First-principles data

compound & symmetry & system & theory & remark & result & experimental value \\
\hline
magnesium rhodium zinc silicide (MgRh2Zn3Si2) & P3m1 & - & OFR2 & - & mean density of states in a window of roughly ±0.2 eV centred on EF 0.187 states/eV per atom & - \\
Sc4SiGeTe2 & P2/m & - & SCAN & - & mean density of states in a window of roughly ±0.2 eV centred on EF 0.147 states/eV per atom & - \\
Yb2NiPdSb2 & P-4m2 & on the lattice of Yb2PdPtSb2 & HSEsol & - & mean density of states in a window of roughly ±0.2 eV centred on EF 0.427 states/eV per atom; spin polarization ratio near the Fermi energy 9.52 %; largest local spin magnetic moment μ_spin 0.904 μ_B & - \\
L10 AuCu & P4/mmm & +1.6% uniaxial strain along [110] & hybrid DFT (HSE06) & - & mean density of states in a window of roughly ±0.2 eV centred on EF 0.246 states/eV per atom & - \\
indium telluride (In3Te4) & R-3m & -0.8% uniaxial strain along [1-100] & r²SCAN+D3(BJ) & - & mean density of states in a window of roughly ±0.2 eV centred on EF 0.192 states/eV per atom; elastic strain energy 0.376 meV/atom; stress along the uniaxial loading direction (positive for tension) -0.505 GPa & - \\
VRuFe2 & P4/mmm & - & DFT (PBEsol) & - & mean density of states in a window of roughly ±0.2 eV centred on EF 1.065 states/eV per atom; average electron speed at the Fermi level 3.722 10⁵ m/s; spin polarization ratio near the Fermi energy -22.60 %; largest local spin magnetic moment μ_spin 1.244 μ_B; magnetocrystalline anisotropy energy (MAE, easy axis positive) -0.053 meV/atom; magnetocrystalline anisotropy energy per unit volume (positive values favor an easy axis) -0.721 MJ/m³ & - \\
WCuAl intermetallic & Imma & - & v2-sregTM & - & mean density of states in a window of roughly ±0.2 eV centred on EF 0.323 states/eV per atom & - \\
Hf2CrMn intermetallic & Fm-3m & -3% uniaxial strain along [111], other dimensions held & DFT (LDA) & - & mean density of states in a window of roughly ±0.2 eV centred on EF 1.451 states/eV per atom; average electron speed at the Fermi level 3.507 10⁵ m/s; spin polarization ratio near the Fermi energy -33.09 %; largest local spin magnetic moment μ_spin 1.074 μ_B & - \\
potassium bismuth niobium oxide (KBiNb2O6) & I-42m & - & LAK & - & mean density of states in a window of roughly ±0.2 eV centred on EF 0.352 states/eV per atom & - \\
Ba4CoAu intermetallic & C2/m & - & DFT (PBEsol) & doubtful: the average over energy may be far from the value at the Fermi level itself, and can even change the other way & mean density of states in a window of roughly ±0.2 eV centred on EF 0.628 states/eV per atom & - \\
Y2ZnIn intermetallic & Amm2 & - & MS2 & - & mean density of states in a window of roughly ±0.2 eV centred on EF 0.939 states/eV per atom; average electron speed at the Fermi level 3.003 10⁵ m/s & - \\
palladium telluride (Pd8Te) & I4/mmm & +0.75% uniaxial strain along [110] & DFT (r2SCAN) & - & mean density of states in a window of roughly ±0.2 eV centred on EF 1.006 states/eV per atom; elastic strain energy 0.056 meV/atom; stress along the uniaxial loading direction (positive for tension) 0.161 GPa & - \\
NbCr2Se5S & Cm & +0.5% uniaxial strain along [010] & rev-vdW-DF2 & - & mean density of states in a window of roughly ±0.2 eV centred on EF 0.457 states/eV per atom; spin polarization ratio near the Fermi energy 28.91 %; largest local spin magnetic moment μ_spin 2.497 μ_B; elastic strain energy 0.082 meV/atom; stress along the uniaxial loading direction (positive for tension) 0.504 GPa & - \\
NpS & Fm-3m & +0.8% biaxial strain in the (001) plane & HSE12s & doubtful: the cells may be in different spin or electronic states, so their differences needn't come from the stated change & mean density of states in a window of roughly ±0.2 eV centred on EF 1.057 states/eV per atom; spin polarization ratio near the Fermi energy 63.26 %; largest local spin magnetic moment μ_spin 3.587 μ_B; elastic strain energy -25.41 meV/atom; average in-plane normal stress (+ tensile, − compressive) 0.187 GPa & unstrained NpS (Fm-3m): ordered moment = 0.7 μB (for Np) \\
Zr2Ti2Ag & Cmmm & - & DFT (LDA) & - & mean density of states in a window of roughly ±0.2 eV centred on EF 1.164 states/eV per atom & - \\
barium iridium platinum sulfide (Ba2IrPtS6) & Fm-3m & - & hybrid DFT (HSE06) & doubtful & mean density of states in a window of roughly ±0.2 eV centred on EF 0.846 states/eV per atom & - \\